Computed values

| Compound | Symmetry | Case | Method | Remark | Result | observed |
|---|---|---|---|---|---|---|
| cubic barium titanate | Pm-3m, cubic | under 4 GPa, starting from the orthorhombic Imma phase | rigid-ion Morse (force field) | - | modulus of rigidity (Hill average) 95.12 GPa; Hill Young's modulus EH 242.9 GPa; single-crystal elastic constant C11 255.5 GPa; single-crystal elastic constant C12 144.4 GPa; single-crystal elastic constant C44 136.4 GPa; H − H(Pm-3m) 0.00 meV per atom | BaTiO3 (P4mm) at ambient pressure: shear modulus 38 GPa (ceramic, 298 K, about 99% dense, ultrasonic); BaTiO3 (cubic, Pm-3m) at ambient pressure: Young's modulus 120 GPa (ceramic, above Tc), C11 214 GPa, C12 140 GPa, C44 108 GPa (single crystal, paraelectric phase) |
| RbAgO | I4/mmm, tetragonal | (001) plane strained biaxially by -1.5% | PBEsol | - | cell volume per atom 23 Å³/atom | unstrained RbAgO (I4/mmm): volume 23.74 Å³/atom (diffraction) |
| K2AgF4 | I4/mmm | +0.75% biaxial strain in the (110) plane | r2SCAN | - | cell volume per atom 18 Å³/atom | unstrained K2AgF4 (Cmce): volume 17.95 Å³/atom (200 K, diffraction) |
| chromium disulfide (CrS2) | Fd-3m, cubic | +3% (001) biaxial strain, out-of-plane dimension fixed | PBEsol | - | net magnetization 0.7 Bohr magnetons per atom | - |
| AlN | - | sheet | r2SCAN | - | electron affinity (EA) 2.1 eV | - |
| HoFe4Bi12 | Immm, orthorhombic | - | PBE | - | enthalpy of formation 0.1 eV per atom | - |
| Sb2Se2Te | R-3m, rhombohedral | (0001) plane strained biaxially by -1% | PBE+D3(BJ) | - | cell volume per atom 28 Å³/atom | unstrained Sb2Se2Te (R3m): volume 28.79 Å³/atom (diffraction) |
| Co3Ni2Si10 | R-3m | -3% biaxial strain in the (11-20) plane | GFN1-xTB (tight binding) | - | strain energy Es 16.88 meV per atom; mean in-plane stress (negative in compression) -6.809 GPa | - |
| Hg6SeTe5 | Cmmm, orthorhombic | lattice fixed to that of Cd6SeTe5 | r2SCAN | - | density of states N(E) averaged over approximately EF ± 0.4 eV 0.487 states/eV per atom | - |
| ordered Ta1.5Nb0.5O5 | Pm, monoclinic | - | TPSS | doubtful | direction-averaged hole mass mh (harmonic mean) 2.202 m_e | - |
| CoPtAl2 | P4/mmm | - | SevenNet-0 (machine-learned potential) | - | cell volume per atom 13 Å³/atom | - |
| ordered Ge0.25Si0.75O2 | P2/m, monoclinic | - | PBE+D3(BJ) | - | direction-averaged hole mass mh (harmonic mean) 1.272 m_e | - |
| NbCrN2 | P4/mmm, tetragonal | +1.5% uniaxial deformation along [100] | PET-OMat-S (machine-learned potential) | - | strain energy Es 1.847 meV per atom; uniaxial stress (tension positive) 3.744 GPa | - |
| AgTlSe2 | I-4m2 | - | SevenNet-l3i5 (machine-learned potential) | doubtful: it relaxed to a cell whose proportions differ from the given one's by over 8% | cell volume per atom 26 Å³/atom | AgTlSe2 (P-31m): volume 28.01 Å³/atom (diffraction) |
| antiperovskite La3AlN | Pm-3m, cubic | pressurized to 1 GPa | PBE+D3 | - | lowest zone-center optical phonon frequency (negative if imaginary) 69.08 cm-1 | - |
| TiBiFe2O6 | R3, rhombohedral | -3% (11-20) biaxial strain, out-of-plane dimension fixed | CHGNet 0.3.0 (machine-learned potential) | - | strain energy Es 17.42 meV per atom; mean in-plane stress (negative in compression) -7.816 GPa | - |
| germanium telluride (GeTe) | - | isolated sheet | HSE06 | - | calculated band gap Eg 1.2 eV | - |
| Ni3Si5P | P3m1, trigonal | - | PBEsol | - | cell volume per atom 13 Å³/atom | - |
| ordered W0.5Mo0.5Se2 | P-3m1, trigonal | +3% (0001) biaxial strain, out-of-plane dimension fixed | rev-vdW-DF2 | - | average nearest-neighbor distance 2.565 Å; minimum distance from Se to its nearest neighbors 2.562 Å; longest center-to-vertex distance in the Se coordination polyhedron 2.567 Å | - |
| Sr2ZrTiO6 | P4/mmm, tetragonal | pressurized to 1.5 GPa | rigid-ion Morse (force field) | - | cell volume per atom 13 Å³/atom | - |
| Mg2GeSiO6 | R3, rhombohedral | - | LDA | - | direction-averaged hole mass mh (harmonic mean) 2.187 m_e | - |
| Ni3Cu | I4/mmm, tetragonal | -3% uniaxial deformation along [110] | MEAM (force field) | - | strain energy Es 8.079 meV per atom; uniaxial stress (tension positive) -8.235 GPa | - |
| NiPS4 | C2/m | - | rVV10 | - | calculated band gap Eg 0.0 eV | - |
| Ge2SbGaTe5 | P3m1, trigonal | (0001) plane strained biaxially by -0.8% | LDA | - | density of states N(E) averaged over approximately EF ± 0.2 eV 0.307 states/eV per atom | - |